Computed values

According to DFT-LDA, InGaPAs [Pmm2, #25] has an enthalpy of formation of -0.27 eV per atom. According to DFT (PBE), AlZn [P4/mmm] has an enthalpy of formation of 0.09 eV per atom. According to DFT-LDA, W₂Ag [P3̄m1, #164] has an enthalpy of formation of 0.51 eV per atom. According to DFT (PBEsol), Co2Ni2GeSi3 [Pm] has an enthalpy of formation of -0.55 eV per atom. According to DFT (PBE), A15 Nb3Al [Pm-3n] (remark: doubtful: it includes the strain energy of another functional's geometry) has an enthalpy of formation of -0.18 eV per atom. Experiment gives Nb3Al (Pm-3n) a formation enthalpy of -77 kJ/mol (powder, 298 K, Knudsen effusion vapour pressure). According to RPBE, TiMo₂N₃ [P3̄m1, #164] (remark: doubtful: it includes the strain energy of another functional's geometry) has an enthalpy of formation of -0.81 eV per atom. According to PET-OMat-S (machine-learned potential), Ag3Cu3GaSb [R3m] has an enthalpy of formation of 0.12 eV per atom. According to MACE-MPA-0 (machine-learned potential), TaNbSe5 [Pmm2] has an enthalpy of formation of -0.38 eV per atom.